Calculated properties

[r²SCAN0] NaCrSi2O6 in C2/c: volume per atom = 10.3 Å3/atom; vs experiment: volume = 10.46 Å³/atom (diffraction)
[BEEF-vdW] B20 CoSi in P213: bulk modulus K = 216 GPa; vs experiment: bulk modulus = 207 GPa
[PBEsol, at 300 K with vibrations, on the crystal relaxed again in that] orthorhombic FeSe2: volume per atom = 16.0 Å3/atom; vs experiment: volume = 16.51 Å³/atom (148 K, diffraction)
[r2SCAN] UAl3 in Pm-3m: energy of cohesion = 4.38 eV atom⁻¹
[r²SCAN0] NaTl-type LiIn: a-axis lattice constant = 6.776 Å; vs experiment: a = 6.786 Å
[HSE06] LiMgVO4 in Cmcm (remark: of the electrons alone, at long wavelengths): optical index n = 1.81, Δn = 0.0237
[rev-vdW-DF2] Ba3Bi2TeO9 in P-3c1: volume per atom = 16.6 Å3/atom; vs experiment: volume = 16.41 Å³/atom (diffraction)
[B3LYP] sinoite (Si2ON2): calculated smallest direct band-gap energy Eg,dir = 6.82 eV
[RPA] YB4 in P4/mbm, on the r2SCAN structure: ΔHf = -0.64 eV atom⁻¹; vs experiment: formation enthalpy = -261.7 kJ/mol, or -0.5425 eV/atom (UB4 type, 298 K, reaction calorimetry with Pt)
[PBE0] TlGaTe2 in I4/mcm: θD = 146 K; vs experiment: Debye temperature = 155 K (TlSe type)
[HSE06] GaMo4S8 in F-43m: volume per atom = 17.8 Å3/atom; vs experiment: volume = 17.77 Å³/atom (diffraction)
[revPBE+D3] Hg2SO4 in P2/c: volume per atom = 17.5 Å3/atom; vs experiment: volume = 16.59 Å³/atom (295 K, diffraction)
[vdW-DF3-opt2] PrH2 in Fm-3m: a-axis lattice constant = 5.525 Å; vs experiment: a = 5.516 Å (fluorite, 298 K)
[PBEsol] hexagonal Mn3Ge in P63/mmc: volume per atom = 11.6 Å3/atom
[PBE] Nb3Se5Cl7 in P21/m (remark: it relaxed far from the starting structure): volume per atom = 31.7 Å3/atom; vs experiment: volume = 24.81 Å³/atom (diffraction)
[r2SCAN] ilmenite-type CoTiO3: c = 13.830 Å; vs experiment: a = 5.066, c = 13.918 Å (ilmenite type, 298 K, X-ray diffraction)